Crystal, Symmetry, System, experiment, Functional, Remark, Result
TaMn2B, Cmcm, -, -, r2SCAN, -, V/N 10.9 A^3/atom
TiSiO4, Cmmm, -, -, SevenNet-l3i5 (machine-learned potential), without LO-TO splitting, highest phonon wavenumber at q = 0 (without LO–TO splitting) 794 cm-1
intermetallic MgIrAgIn, #215, -, -, MACE-MPA-0 (machine-learned potential), -, arithmetic mean of the Voigt and Reuss shear moduli 29.13 GPa; Young's modulus (Voigt–Reuss–Hill average) 80.02 GPa; Γ-point frequency of the computational cell's topmost phonon branch 246.4 cm-1; energy relative to the F4̄3m ordering -5.721 meV/atom; Poisson's ratio (Voigt–Reuss–Hill average) 0.373
intermetallic CrPt₄Au₃, #139, -, -, PBEsol, -, "density of electronic states g(E) within roughly 0.2 eV on either side of the Fermi level 0.771 states/eV per atom; degree of spin polarisation around EF 25.31 %; largest on-site spin moment 2.721 Bohr magnetons; magnetocrystalline anisotropy energy (MAE, easy axis positive) -0.405 meV/atom; magnetocrystalline anisotropy energy density (positive for an easy axis) -4.202 MJ/m³; M_orb for the most magnetic atomic species 0.034 Bohr magnetons"
CdPb₃Se₂Te₂, #166, (112̄0) in-plane biaxial strain of +0.75%, -, PBEsol, -, effective mass of electrons 0.15 m₀
YGe₂ (yttrium germanide), #141, lattice fixed to that of YSi₂, -, PBEsol, -, density of electronic states g(E) within roughly 0.2 eV on either side of the Fermi level 0.356 states/eV per atom
Hf7TiC2N2, Pmm2, -, -, SCAN, doubtful: it includes the strain energy of another functional's geometry, E_f -1.06 eV per atom
intermetallic Pt₂CuAl, #10, -, -, r2SCAN, -, V/N 14.2 A^3/atom
3C-aluminum nitride, -, +1.5% shear deformation between [110] and [001], -, r2SCAN, doubtful, effective mass of electrons 0.37 m₀
Mg₄Ta₂O₉ (magnesium tantalum oxide), #147, -, Mg4Ta2O9 (P-3c1): volume = 10.82 Å³/atom (diffraction), PBEsol, -, V/N 11.2 A^3/atom
Pb2MgZnTe4, Pm, -, -, r2SCAN, -, V/N 38.0 A^3/atom
intermetallic WMo₆, #12, (001) in-plane biaxial strain of +1.6%, -, PET-OMat-S (machine-learned potential), -, energy relative to the unstrained structure 9.891 meV/atom; average in-plane stress (tensile positive) 6.193 GPa
TaW₃S₈ (tantalum tungsten sulfide), #187, -, -, LDA, doubtful: it includes the strain energy of another functional's geometry, E_f -1.07 eV per atom
WO3, P-421m, -, WO3 (P21/c): band gap = 2.7 eV, LAK, -, calculated band-gap energy 1.74 eV
HfTa₂NbC₃ (hafnium tantalum niobium carbide), #160, -, -, r2SCAN, -, density of electronic states g(E) within roughly 0.2 eV on either side of the Fermi level 0.521 states/eV per atom
Zn₅HgSTe₃Se₂, #6, -, -, HSE06, -, E_f -0.63 eV per atom
intermetallic Hf₃RhMn₂Al₃, #189, -, -, LDA+SOC, -, density of electronic states g(E) within roughly 0.2 eV on either side of the Fermi level 0.889 states/eV per atom; largest on-site spin moment 1.332 Bohr magnetons; magnitude of the largest atomic orbital magnetic moment 0.011 Bohr magnetons
intermetallic LaIn₃, #221, lattice fixed to that of CaIn₃, -, PBEsol, doubtful, density of electronic states g(E) within roughly 0.2 eV on either side of the Fermi level 0.600 states/eV per atom; average band velocity magnitude at EF 4.488 10⁵ m/s
B₂Al₂NP₃, #156, -, -, MS-B86bl, -, density of electronic states g(E) within roughly 0.2 eV on either side of the Fermi level 0.049 states/eV per atom
Gd₂CuO₄ (gadolinium cuprate), #139, "ε_[100] = -1.6%, uniaxial", -, MACE-MPA-0 (machine-learned potential), -, energy relative to the unstrained structure 2.057 meV/atom; uniaxial tensile stress (negative in compression) -3.197 GPa
Al₃B₄N₇, #160, "ε_[112̄0] = -1%, uniaxial", -, PET-MAD-S 1.6 (machine-learned potential), -, V/N 7.8 A^3/atom
intermetallic CaYLi₂Sn₂, #164, -, -, r2SCAN, -, density of electronic states g(E) within roughly 0.2 eV on either side of the Fermi level 0.419 states/eV per atom
TaNbSe₅ (tantalum niobium selenide), #129, -, -, r2SCAN0, -, calculated direct band gap 0.599 eV
NiAgSn6, R-3, -, -, HSE06, -, calculated band-gap energy 0.00 eV